Calculated properties

Experimentally, unstrained GaN (F-43m) has a highest zone-centre phonon of 552 cm⁻¹. rock-salt GaN in Fm-3m ((110)-plane biaxial strain: +3%) was studied in PET-OMat-S (machine-learned potential) (remark: without LO-TO splitting), where its top zone-centre optical mode equals 182 cm^-1.

Within HSE06, As3Ga3InP in Pmm2 (remark: without LO-TO splitting) is found to have a top zone-centre optical mode of 350 cm^-1.

Within PBEsol, Ca4Cu4SbAs3 in I4mm (at 10 GPa) is found to have a cell volume per atom of 17.6 Å3/atom.

In2ZnZr in P4/mmm was studied in OFR2, where its cell volume per atom equals 19.6 Å3/atom.